Q: What does MS2 give for rock-salt AlAs (Fm-3m)?
A: The density of states N(E) averaged over approximately E<sub>F</sub> ± 0.2 eV is 0.369 states/eV per atom and the mean Fermi speed is 7.374 10⁵ m/s.

Q: What does MS2 give for Bi<sub>2</sub>PbSn (P3m1) ((0001) in-plane biaxial strain of +0.75%)?
A: The density of states N(E) averaged over approximately E<sub>F</sub> ± 0.2 eV is 0.294 states/eV per atom.

Q: What does BLYP give for Ta2NbRu3 (P4/mmm)?
A: The density of states N(E) averaged over approximately E<sub>F</sub> ± 0.2 eV is 0.827 states/eV per atom.

Q: What does r²SCAN+rVV10 give for CeLaMg<sub>2</sub> (Fm-3m) ((001) in-plane biaxial strain of +0.5%)?
A: The density of states N(E) averaged over approximately E<sub>F</sub> ± 0.2 eV is 1.766 states/eV per atom, the mean Fermi speed is 1.493 10⁵ m/s, the spin polarisation in the vicinity of the Fermi level is 46.74 % and the largest single-site spin moment (m<sub>max</sub>) is 0.957 μ_B.

Q: What does DFT-PBE give for PbSSe<sub>2</sub>Zn<sub>2</sub> (P-3m1)?
A: The density of states N(E) averaged over approximately E<sub>F</sub> ± 0.2 eV is 0.062 states/eV per atom.

Q: What does DFT-PBE give for CHf<sub>4</sub>N<sub>4</sub>Ti (R3m) (+1.5% [11-20] uniaxial strain)?
A: The density of states N(E) averaged over approximately E<sub>F</sub> ± 0.2 eV is 0.303 states/eV per atom, the strain energy E<sub>s</sub> is 2.853 meV per atom and the uniaxial stress (+ tensile, − compressive) is 5.437 GPa.

Task: estimate the DFT-r2SCAN result for CuRh (Pmma).
Answer: density of states N(E) averaged over approximately E<sub>F</sub> ± 0.2 eV 0.861 states/eV per atom, mean Fermi speed 3.553 10⁵ m/s, spin polarisation in the vicinity of the Fermi level -45.43 % and largest single-site spin moment (m<sub>max</sub>) 0.869 μ_B

Q: What does PW91 give for Li<sub>3</sub>Zn (Fm-3m) (at the lattice parameters of Li<sub>3</sub>Au)?
A: The density of states N(E) averaged over approximately E<sub>F</sub> ± 0.2 eV is 0.451 states/eV per atom, the mean Fermi speed is 7.455 10⁵ m/s, the shear modulus (VRH average) is 9.88 GPa, the VRH Young's modulus is 26.61 GPa, the C11 is 31.90 GPa and the C12 is 27.19 GPa.

Task: estimate the RPBE+D3 result for Ga4As3N (P-43m) (remark: doubtful).
Answer: density of states N(E) averaged over approximately E<sub>F</sub> ± 0.2 eV 0.077 states/eV per atom

Q: What does PBE+D3(BJ) give for Ge<sub>2</sub>SSe<sub>3</sub> (P3m1)?
A: The density of states N(E) averaged over approximately E<sub>F</sub> ± 0.2 eV is 0.216 states/eV per atom.

Q: What does PBE+D3(BJ) give for BiSe<sub>4</sub>Ta (P-6m2) ((0001) in-plane biaxial strain of -0.75%)?
A: The density of states N(E) averaged over approximately E<sub>F</sub> ± 0.2 eV is 0.733 states/eV per atom, the strain energy E<sub>s</sub> is 1.201 meV per atom and the average in-plane stress (tensile positive) is -0.969 GPa.

Task: estimate the RPBE result for HfSi<sub>4</sub>Ti<sub>2</sub>Zr (Pm).
Answer: density of states N(E) averaged over approximately E<sub>F</sub> ± 0.2 eV 0.297 states/eV per atom

Task: estimate the DFT-PBEsol result for B20 NiSi (P213).
Answer: density of states N(E) averaged over approximately E<sub>F</sub> ± 0.2 eV 0.347 states/eV per atom

Task: estimate the DFT-PBEsol result for C<sub>2</sub>TaTi (R-3m).
Answer: density of states N(E) averaged over approximately E<sub>F</sub> ± 0.2 eV 0.294 states/eV per atom and mean Fermi speed 6.744 10⁵ m/s

Task: estimate the DFT-PBE result for CoCu<sub>3</sub> (C2/m).
Answer: density of states N(E) averaged over approximately E<sub>F</sub> ± 0.2 eV 0.803 states/eV per atom, mean Fermi speed 3.061 10⁵ m/s, spin polarisation in the vicinity of the Fermi level -55.33 % and largest single-site spin moment (m<sub>max</sub>) 1.428 μ_B

Q: What does DFT-r2SCAN give for C<sub>3</sub>GePb<sub>4</sub> (P-4m2) ((001) in-plane biaxial strain of +1.5%) (remark: doubtful)?
A: The density of states N(E) averaged over approximately E<sub>F</sub> ± 0.2 eV is 0.178 states/eV per atom.

Q: What does SCAN give for CoNiZnSn (P4mm) (+1.2% biaxial strain in the (001) plane)?
A: The density of states N(E) averaged over approximately E<sub>F</sub> ± 0.2 eV is 0.470 states/eV per atom, the spin polarisation in the vicinity of the Fermi level is -19.93 % and the largest single-site spin moment (m<sub>max</sub>) is 1.330 μ_B.

Q: What does LAK give for CaKNbO<sub>6</sub>W (F-43m) (5 GPa)?
A: The density of states N(E) averaged over approximately E<sub>F</sub> ± 0.2 eV is 0.233 states/eV per atom.

Task: estimate the DFT (LDA) result for S<sub>2</sub>Se<sub>2</sub>SnTi (P2/m) (at the lattice parameters of TiPtS<sub>2</sub>Se<sub>2</sub>).
Answer: density of states N(E) averaged over approximately E<sub>F</sub> ± 0.2 eV 0.244 states/eV per atom

Q: What does PBEsol+D3(BJ) give for LaLiP<sub>2</sub>Pb (Pmmm)?
A: The density of states N(E) averaged over approximately E<sub>F</sub> ± 0.2 eV is 0.299 states/eV per atom.

Q: What does DFT-PBE give for C<sub>3</sub>Pb (P-4m2)?
A: The density of states N(E) averaged over approximately E<sub>F</sub> ± 0.2 eV is 0.378 states/eV per atom and the mean Fermi speed is 6.512 10⁵ m/s.

Q: What does PBEsol+D3(BJ) give for Mg (Fm-3m)?
A: The density of states N(E) averaged over approximately E<sub>F</sub> ± 0.2 eV is 0.463 states/eV per atom.

Q: What does RPBE give for tetrataenite (FeNi)?
A: The density of states N(E) averaged over approximately E<sub>F</sub> ± 0.2 eV is 0.656 states/eV per atom, the mean Fermi speed is 4.743 10⁵ m/s, the spin polarisation in the vicinity of the Fermi level is -53.80 % and the largest single-site spin moment (m<sub>max</sub>) is 2.716 μ_B.
In the lab, FeNi (alloy, Fm-3m) shows an ordered moment of 2.6 μB (for Fe, neutron diffuse scattering).

Q: What does DFT-PBE give for CGe<sub>3</sub>Si<sub>4</sub> (P-43m) ((111) in-plane biaxial strain of +3%)?
A: The density of states N(E) averaged over approximately E<sub>F</sub> ± 0.2 eV is 0.066 states/eV per atom.

Q: What does AM05 give for B2 AuZn (Pm-3m) (+4.5% shear strain between [001] and [110])?
A: The density of states N(E) averaged over approximately E<sub>F</sub> ± 0.2 eV is 0.243 states/eV per atom and the mean Fermi speed is 14.88 10⁵ m/s.

Task: estimate the rSCAN result for SiC (P3m1).
Answer: density of states N(E) averaged over approximately E<sub>F</sub> ± 0.2 eV 0.300 states/eV per atom

Task: estimate the PW91 result for AgAlCu<sub>5</sub>Sn (R3m).
Answer: density of states N(E) averaged over approximately E<sub>F</sub> ± 0.2 eV 0.251 states/eV per atom

Q: What does DFT-PBEsol give for Ge<sub>2</sub>Pd<sub>5</sub>Si<sub>3</sub> (C2/m) (2 GPa) (remark: doubtful: the average over energy may be far from the value at the Fermi level itself, and can even change the other way)?
A: The density of states N(E) averaged over approximately E<sub>F</sub> ± 0.2 eV is 0.326 states/eV per atom.

Task: estimate the optB88-vdW result for AsNb<sub>2</sub>P (Imm2) (shear strain of +5.4% between the [100] and [010] directions) (remark: doubtful).
Answer: density of states N(E) averaged over approximately E<sub>F</sub> ± 0.2 eV 0.208 states/eV per atom

Q: What does DFT (LDA) give for L12 In<sub>3</sub>Sc?
A: The density of states N(E) averaged over approximately E<sub>F</sub> ± 0.2 eV is 0.479 states/eV per atom, the shear modulus (VRH average) is 31.56 GPa, the VRH Young's modulus is 82.99 GPa, the C11 is 118.4 GPa, the C12 is 52.96 GPa and the C44 is 30.81 GPa.

Q: What does PBE+D4 give for AlGaNSb (R3m) (4 GPa) (remark: doubtful: the k-mesh, or the interpolation on it, may be too coarse)?
A: The density of states N(E) averaged over approximately E<sub>F</sub> ± 0.2 eV is 0.241 states/eV per atom and the mean Fermi speed is 9.061 10⁵ m/s.

Task: estimate the DFT-PBE result for AgCuAl (Imm2) (on the lattice of NiCuAl).
Answer: density of states N(E) averaged over approximately E<sub>F</sub> ± 0.2 eV 0.207 states/eV per atom and mean Fermi speed 11.77 10⁵ m/s